First-principles data

## Sr3Cr2S6 (#167)
r2SCAN results
mean atomic volume: 21.5 Å^3/atom

## Ho2Ni12Ge7 (#174)
r2SCAN results
mean atomic volume: 13.4 Å^3/atom

## Sr6CuAg (#163)
r2SCAN results
mean atomic volume: 46.0 Å^3/atom

## iron antimonate (FeSbO4) (#109)
r2SCAN+U results
mean atomic volume: 11.1 Å^3/atom

## HfSiS (#129)
r2SCAN+rVV10 results
mean atomic volume: 16.5 Å^3/atom
observed: volume = 16.52 Å³/atom (diffraction)

## Sr2Mn(OH)6 (P21/c)
r2SCAN+U results
mean atomic volume: 9.9 Å^3/atom
observed: volume = 9.65 Å³/atom (298 K, diffraction)

## MnNiAl2 (P4/mmm)
r2SCAN results
mean atomic volume: 12.7 Å^3/atom

## W4MoO12 (P1)
r2SCAN+U results
mean atomic volume: 12.5 Å^3/atom

## Sc2Zr3N4 (#166)
r2SCAN results
mean atomic volume: 13.1 Å^3/atom

## BaPtBi (#187)
r2SCAN+rVV10 results
mean atomic volume: 30.7 Å^3/atom

## TiNb3C4 (#65)
PBEsol results
mean atomic volume: 10.8 Å^3/atom

## Ti3AlO (#63)
r2SCAN results
mean atomic volume: 13.7 Å^3/atom